First-principles data

According to hybrid DFT (HSE06), IrICl₂ (Cmcm, No. 63) has a calculated band gap of 0.74 eV.
According to r2SCAN+rVV10, the rubidium palladium chloride Rb₂PdCl₆ (P-3m1, No. 164) has an energy of formation of -1.45 eV/atom.
At the DFT (r2SCAN) level, Sc₂RhIr intermetallic (Fm-3m, No. 225) shows a net moment of 0.00 μB/atom.
According to DFT-PBEsol, ThNiGeSi (Cmcm, No. 63) has an energy of formation of -0.84 eV/atom.
At the hybrid DFT (HSE06) level, RbSnBr3 (R3c) shows a calculated least direct gap of 2.72 eV.
At the DFT (r2SCAN) level, PrZn₂ intermetallic (Imma, No. 74) shows a volume of 21.4 Å³/atom.
According to hybrid DFT (HSE06), the strontium lutetium tantalum oxide Sr₂LuTaO₆ (P2₁/c, No. 14) has a calculated least direct gap of 5.49 eV.
At the r2SCAN+rVV10, averaged at 300 K level, Cs2Se (Pnma) shows a mean hole mass of 2.34 mₑ.
At the r2SCAN+rVV10 level, LiAs₂O₃I (P321, No. 150) shows a volume of 18.6 Å³/atom.
At the r2SCAN+U level, the sodium zinc cobalt fluoride Na₂ZnCoF₆ (C2/m, No. 12) shows a volume of 11.3 Å³/atom.
According to r2SCAN+D4 with independent particles and r2SCAN+D4's gap, Ge₂Sb₂Te₅ (Cm, No. 8) has an electronic permittivity by independent particles of 35.84 and a spread of the onset of absorption between polarisations of 0.23 eV. Experiment gives Ge2Sb2Te5 (alloy, Fm-3m) an electronic permittivity of 37.1 (film, FTIR reflectance and ellipsometry).
At the r2SCAN+rVV10 level, ScOI (P4/nmm) shows a density of 4.99 g/cm³, an energy above competing phases of 38 meV/atom and a cohesive energy of 5.64 eV/atom.
According to hybrid DFT (HSE06), Tl₃SbS₄ (I-43m, No. 217) has a calculated least direct gap of 2.01 eV.
At the DFT (r2SCAN) level, the iron nitride Fe₇N (C2/m, No. 12) shows a spin polarisation of the current of 35 %, a lowest plasma frequency of any direction of 2.82 eV, a highest plasma frequency of any direction of 3.72 eV, a resistivity times mean free path of 17.8 10⁻¹⁶ Ω m², a resistivity times mean free path, along the best axis of 15.2 10⁻¹⁶ Ω m² and a resistivity times mean free path, along the worst axis of 24.1 10⁻¹⁶ Ω m².
At the hybrid DFT (HSE06) level, the lead zirconium oxide PbZrO₃ (Amm2, No. 38) shows a calculated band gap of 3.69 eV.
At the r2SCAN+U level, the lithium bismuth cobalt oxide Li₂BiCo₃O₈ (R-3m, No. 166) shows an energy of formation of -1.43 eV/atom.
At the Boltzmann equation in r2SCAN level, the zinc lead phosphide ZnPbP₁₄ (Pnma, No. 62) shows a mean width of the phonons, as a share of their frequency, in r2SCAN at 300 K of 1.1 %.
At the optB86b-vdW level, InOCl (Pmmn, No. 59) shows a net moment of 0.00 μB/atom.
According to r2SCAN, averaged at 300 K, demicheleite-(I) (BiSI) (Pnma, No. 62) has a mean hole mass of 1.12 mₑ.
According to r2SCAN with the coupling to phonons, AcAgSn intermetallic (P6₃/mmc, No. 194) has a Sommerfeld coefficient γ in r2SCAN of 0.98 mJ/(mol K²).
According to DFT (r2SCAN), MgPtIn₂ intermetallic (Fm-3m, No. 225) has a net moment of 0.00 μB/atom.
At the DFT (r2SCAN) level, the lithium tantalum fluoride LiTaF₆ (R-3, No. 148) shows a static permittivity of 6.2.
According to r2SCAN+rVV10, Ag₂ZnTeI₂ (P3m1, No. 156) has a net moment of 0.00 μB/atom.
At the DFT (r2SCAN) level, the lithium copper vanadium sulfide LiCu₂VS₄ (P-42m, No. 111) shows a calculated least direct gap of 1.23 eV.